monoclinic Ni3Sn2Sb2 (nickel tin antimonide) (Cm), (001) in-plane biaxial strain of -1%; SevenNet-0 (machine-learned potential); volume 18.5 Å³/atom
orthorhombic Cs2Co2P2O7 (Imm2); r²SCAN; largest spin moment on one atom 2.570 μB
hexagonal GeTiO4 (P6_3mc); GGA-PBEsol; formation energy -2.33 eV/atom
hexagonal Ca3SSe2 (P-6m2), 19% unlike-species pairs, P-6m2 ordering; RPBE (remark: doubtful: it includes the strain energy of another functional's geometry); energy relative to the P-6m2 order with 38% unlike pairs -9.473 meV/atom
Mg2SnSiO6 (R3); PBE+U; hole mass (harmonic mean over directions) 2.124 m_e
tetragonal Sr2ZrRuO6 (strontium zirconium ruthenium oxide) (I4/m); GGA-PBEsol; density of states within about 0.2 eV of the Fermi level 0.258 states/eV per atom; spin polarisation near the Fermi level -94.19 %; largest spin moment on one atom 1.063 μB
rhombohedral MnFeC2O6 (R-3); LDA+U; magnetic moment 0.10 μB/atom
wurtzite GaP (P63mc); PW91 (remark: without LO-TO splitting); highest zone-center phonon 358 cm-1 [expt.: GaP (F-43m): highest zone-centre phonon 364.8 cm⁻¹ (far-infrared ellipsometry)]